DFT results

crystal, space group, case, theory, result, lab value
Cu3Ag2, P4/nmm, -, r2SCAN, formation energy from the elements 0.05 eV atom⁻¹, -
Zr3O, R32, -, "phonons alone in r²SCAN, at 300 K", "electron λ_mfp (300 K, r2SCAN, any SOC correction applied) 4.6 nm; r2SCAN electron-phonon resistivity at 300 K, SOC-corrected where applicable 101.79 uOhm cm", -
AgCuMgSiTe4, I-4, -, r²SCAN+rVV10, "κ_lat along the a axis at 300 K from the phonon Boltzmann equation in r2SCAN 2.48 W/m·K; lattice thermal cond. κ_latt ∥ b (T = 300 K, r2SCAN, Boltzmann eq.) 2.48 W/m·K; phonon thermal conductivity along the c axis at 300 K from r2SCAN Boltzmann transport calculations 1.82 W/m·K; κ-weighted median phonon MFP (r2SCAN, BTE, 300 K) 64.1 nm; isotopically pure average lattice thermal conductivity at 300 K (r2SCAN, BTE) 2.30 W/m·K; 4ph scattering rate Γ_4ph normalised by the total rate for heat-carrying modes at 300 K (BTE with r2SCAN force constants) 20.7 %", -
In2O(PO4), P-1, -, r2SCAN, crystallographic density D_x 5.64 g/cm³; energy relative to competing phases -16 meV/atom; cohesive energy 4.90 eV atom⁻¹, -
chalcopyrite CuGaTe2, I-42d, temperature: 300, HSE06, "largest eigenvalue of the κ_l tensor at 300 K (HSE06 + BTE) 10.32 W/m·K; mean phonon thermal conductivity κ_ph at 300 K for isotopically pure material (Boltzmann transport, HSE06) 10.13 W/m·K; 4-phonon scattering normalised by total scattering for heat-transporting modes at 300 K (phonon Boltzmann equation, HSE06 hybrid DFT) 15.0 %; HSE06 BTE mean free path Λ_50 at 50% thermal conductivity accumulation at 300 K 158.4 nm; κ_L along a at 300 K (HSE06, BTE) 9.76 W/m·K; lattice thermal conductivity κ_b at 300 K from HSE06 BTE calculations 9.76 W/m·K", "thermal conductivity 5.5 W/(m K) (polycrystal, 97% dense, 300 K, absolute steady-state method)"
AgFeMo2O8, P2/c, -, derived from Berry phases for the Born charges (r²SCAN+U), largest principal Born effective charge of Mo 7.70 e, -
WMn2B4, Immm, -, r2SCAN, crystallographic density D_x 9.37 g/cm³; energy relative to competing phases 37 meV/atom; cohesive energy 5.99 eV atom⁻¹; total density of states (TDOS) at E_F 0.30 per eV per atom, -
NaTaN2, R-3m, -, "HSE06, of the electrons alone, at long wavelengths", linear birefringence 0.956; index of refraction 2.641, -